Calculated properties

r2SCAN+rVV10 gives TiO2 in the rutile structure with Al on 1 of the Ti sites and H on 1 of the interstitial sites in 8 formula units (-2% biaxially strained (110) film, most favorable arrangement found, P1 structure, a ≤ b in the ideal rutile setting) (remark: not checked against measurements) a lattice parameter along the a axis of 4.486 Å, a b lattice parameter of 4.639 Å, a c lattice parameter of 2.884 Å, a V/Z of 29.97 Å3 and a largest deviation of α, β or γ from 90° of 2.6 degrees. r²SCAN predicts that La2Ni3 (space group Cmce) (axes a < c < b) has a unit-cell edge length a of 4.961 Å, a b-axis lattice constant of 9.640 Å and a c lattice constant of 7.929 Å. In experiments on it, a = 5.114, b = 9.732, c = 7.907 Å (diffraction, on the paper's own axes). DFT-LDA gives wurtzite ZnO with uncompensated vacancies on 4.17% of the O sites (stress-free, Zn48O46 cell) (remark: not checked against measurements) a cell parameter a of 3.167 Å and a c-axis lattice constant of 5.107 Å. GGA-PBEsol predicts that halite-type AlN with yttrium replacing 4.17% of the host cations (no applied stress, one SQS realization with cell contents Al46Y2N48) (remark: not checked against measurements) has a cell parameter a of 4.093 Å. r²SCAN gives HfO2:Gd (Pca2₁, 12.5% cation-site substitution, 3.12% of O sites vacant for charge balance) ((001) layer biaxially strained by 0%, one Hf28Gd4O62 quasirandom cell, no configurational averaging) (remark: not checked against measurements) a cell parameter a of 5.274 Å, a unit-cell parameter b of 5.077 Å and a c-axis lattice constant of 5.134 Å. r²SCAN gives La-doped ferroelectric ZrO2 (Pca21, 6.25% cation substitution, 1.56% of O sites vacant for charge compensation) with dopants filling adjacent (001) cation planes one after another (Zr30La2O63 cell at its equilibrium lattice parameters) (remark: not checked against measurements) a cell parameter a of 5.300 Å, a unit-cell parameter b of 5.115 Å and a c-axis lattice constant of 5.139 Å. r²SCAN gives Ta3Be2 (space group P4/mbm) a unit-cell edge length a of 6.4956 Å and a c lattice constant of 3.3338 Å. In experiments on it, a = 6.5, c = 3.32 Å (U3Si2 type). r2SCAN+rVV10 gives the 180° polarization domain wall on the (010) plane of orthorhombic Hf0.375Zr0.625O2 (space group No. 29, Pca2_1) (no phase flip of the tetragonal pattern, polar layers coincident across the wall, a single random decoration of 216 lattice sites) an a-axis length of the single-domain crystal of 5.255 Å, a lattice constant b (of a single domain) of 5.046 Å and a c_single-domain of 5.068 Å. r2SCAN+rVV10 gives layered hexagonal (held flat) GaN with Ca on 25% of the cation sites and Hf on 25% of the cation sites (stress-free, one quasi-random Ga24Ca12Hf12N48 cell) (remark: not checked against measurements) a cell parameter a of 3.600 Å and a c-axis lattice constant of 4.670 Å. r2SCAN+rVV10 predicts that layered hexagonal phase of AlN with a boron cation fraction of 8.33%, constrained to stay flat (Al44B4N48 SQS supercell, one configuration, coherent with wurtzite (0001) at 0% biaxial strain) (remark: not checked against measurements) has a cell parameter a of 3.061 Å and a c-axis lattice constant of 4.568 Å. DFT-LDA gives ZrO2 (polar orthorhombic, Pca2_1) co-doped with Gd on 3.12% and Ga on 3.12% of cation sites, with charge-compensating vacancies on 1.56% of the O sublattice (no applied stress, one SQS realization with cell contents Zr30GdGaO63) (remark: not checked against measurements) a cell parameter a of 5.203 Å, a unit-cell parameter b of 5.028 Å and a c-axis lattice constant of 5.047 Å. r²SCAN gives B-doped zinc-blende GaN (25% of cations replaced) (no applied stress, one SQS realization with cell contents Ga36B12N48) (remark: not checked against measurements) a cell parameter a of 4.286 Å. r2SCAN+rVV10 predicts that layered hexagonal phase of Ga0.75Sc0.25N with a gadolinium cation fraction of 12.5%, constrained to stay flat (no applied stress, one SQS realization with cell contents Ga30Sc12Gd6N48) (remark: not checked against measurements) has a cell parameter a of 3.504 Å and a c-axis lattice constant of 4.661 Å. RPBE predicts that beta1-Ni3Si has a unit-cell edge length a of 3.534 Å. In experiments on it, a = 3.507 Å (Cu3Au type). r2SCAN+rVV10 predicts that halite-type GaN with scandium replacing 50% of the host cations (no applied stress, one SQS realization with cell contents Ga24Sc24N48) has a cell parameter a of 4.363 Å. DFT-LDA gives Sr2TiO4 in the Ruddlesden-Popper structure with lanthanum on strontium sites and scandium on titanium sites (2 La and 2 Sc in 4 formula units) (lowest arrangement found, stress-free, space group Pc, the ideal Ruddlesden-Popper cell's axes a ≤ b) (remark: not checked against measurements) a lattice parameter along the a axis of 3.927 Å, a b lattice parameter of 3.927 Å, a c lattice parameter of 12.313 Å, a V/Z of 94.93 Å3, a mean angle subtended at a shared anion by adjacent octahedral cations of 171.0 degrees and a largest deviation of α, β or γ from 90° of 0.5 degrees. r2SCAN+rVV10 predicts that HfO2:Ba (Pca2₁, 3.12% cation-site substitution, 1.56% of O sites vacant for charge balance) ((001) layer biaxially strained by -1%, one Hf31BaO63 quasirandom cell, no configurational averaging) (remark: not checked against measurements) has a cell parameter a of 5.200 Å, a unit-cell parameter b of 4.969 Å and a c-axis lattice constant of 5.103 Å. GGA-PBEsol gives layered hexagonal phase of Al0.67Sc0.33N with a boron cation fraction of 8.33%, constrained to stay flat (Al28Sc16B4N48 SQS supercell, one configuration, coherent with wurtzite (0001) at -2% biaxial strain) (remark: not checked against measurements) a cell parameter a of 3.187 Å and a c-axis lattice constant of 4.691 Å. GGA-PBEsol predicts that wurtzite GaN with Zn on 6.25% of the cation sites and Mo on 2.08% of the cation sites (stress-free, one quasi-random Ga44Zn3MoN48 cell) (remark: not checked against measurements) has a cell parameter a of 3.193 Å and a c-axis lattice constant of 5.193 Å. r²SCAN gives Zn and Hf co-doped wurtzite GaN (16.7% and 16.7% of cation sites, respectively) ((0001) layer biaxially strained by 0%, one Ga32Zn8Hf8N48 quasirandom cell, no configurational averaging) (remark: not checked against measurements) a cell parameter a of 3.266 Å and a c-axis lattice constant of 5.228 Å. r2SCAN+rVV10 gives a (110) rs-SrO/rs-BaO SL (2 and 1 cation planes in turn, stress-free, space group Immm, pseudocubic axes a ≤ b) (remark: not checked against measurements) a lattice parameter along the a axis of 5.270 Å, a b lattice parameter of 5.270 Å, a c lattice parameter of 5.282 Å, a V/Z of 36.68 Å3 and a largest deviation of α, β or γ from 90° of 0.5 degrees. r²SCAN predicts that orthorhombic BaPd intermetallic (space group Cmcm) (lattice constants a < c < b) has a unit-cell edge length a of 4.426 Å, a b-axis lattice constant of 11.837 Å and a c lattice constant of 4.676 Å. DFT-LDA gives ZrO2:Y (Pca2₁, 12.5% cation-site substitution, 3.12% of O sites vacant for charge balance) (no applied stress, one SQS realization with cell contents Zr28Y4O62) (remark: a more distorted form of the stress-free polar phase is lower) a cell parameter a of 5.220 Å, a unit-cell parameter b of 5.056 Å and a c-axis lattice constant of 5.101 Å. r2SCAN+rVV10 gives rock-salt MgO ((111) film at -2% biaxial strain, space group R-3m, pseudocubic axes a ≤ b ≤ c) (remark: not checked against measurements) a lattice parameter along the a axis of 4.141 Å, a b lattice parameter of 4.141 Å, a c lattice parameter of 4.141 Å, a V/Z of 17.74 Å3 and a largest deviation of α, β or γ from 90° of 1.0 degrees. GGA-PBEsol gives anatase-type TiO2 with Ti-site co-doping by 1 Y and 1 Sb per 8 formula units (lowest-energy config. found, stress σ = 0, s.g. P1, ideal anatase axes a ≤ b) (remark: not checked against measurements) a lattice parameter along the a axis of 3.789 Å, a b lattice parameter of 3.841 Å, a c lattice parameter of 10.115 Å, a V/Z of 36.81 Å3 and a largest deviation of α, β or γ from 90° of 0.4 degrees. r²SCAN predicts that orthorhombic Y3Ru intermetallic (space group Pnma) (lattice parameters ordered b > a > c) has a unit-cell edge length a of 7.310 Å, a b-axis lattice constant of 9.220 Å and a c lattice constant of 6.378 Å. Experimentally, Y3Ru (Pnma) has a = 7.325, b = 9.256, c = 6.337 Å (single crystal, single-crystal X-ray diffraction, on the paper's own axes). r²SCAN predicts that Mg and Hf co-doped wurtzite GaN (12.5% and 12.5% of cation sites, respectively) (no applied stress, one SQS realization with cell contents Ga36Mg6Hf6N48) (remark: not checked against measurements) has a cell parameter a of 3.262 Å and a c-axis lattice constant of 5.210 Å. GGA-PBEsol gives wurtzite Zn0.67Mg0.33O with uncompensated vacancies on 2.08% of the O sites (stress-free, one quasi-random Zn32Mg16O47 cell) (remark: not checked against measurements) a cell parameter a of 3.235 Å and a c-axis lattice constant of 5.160 Å. GGA-PBEsol predicts that polar orthorhombic (Pca21) ZrO2 with Gd on 6.25% of the cation sites, Ti on 3.12% of the cation sites and compensating vacancies on 1.56% of the O sites (stress-free, one quasi-random Zr29Gd2TiO63 cell) (remark: not checked against measurements) has a cell parameter a of 5.255 Å, a unit-cell parameter b of 5.077 Å and a c-axis lattice constant of 5.099 Å. DFT-LDA gives Li and Ta co-doped wurtzite AlN (4.17% and 4.17% of cation sites, respectively) (no applied stress, one SQS realization with cell contents Al44Li2Ta2N48) (remark: not checked against measurements) a cell parameter a of 3.113 Å and a c-axis lattice constant of 4.941 Å. r2SCAN+rVV10 predicts that Ruddlesden-Popper Sr4Ti3O10 ((001) film clamped to the lattice of SrMoO3, space group Aea2, the ideal Ruddlesden-Popper cell's axes a ≤ b) (remark: not checked against measurements; its symmetry isn't settled) has a lattice parameter along the a axis of 3.961 Å, a b lattice parameter of 3.961 Å, a c lattice parameter of 27.766 Å, a V/Z of 217.82 Å3 and a mean angle subtended at a shared anion by adjacent octahedral cations of 175.0 degrees. GGA-PBEsol gives rutile TiO2–SiO2 with (100) superlattice ordering (P2/m phase, 3/1 stacking of cation planes, no applied stress, in the undistorted rutile frame) (remark: not checked against measurements) a lattice parameter along the a axis of 4.524 Å, a b lattice parameter of 4.491 Å, a c lattice parameter of 2.870 Å, a V/Z of 29.15 Å3 and a largest deviation of α, β or γ from 90° of 0.6 degrees.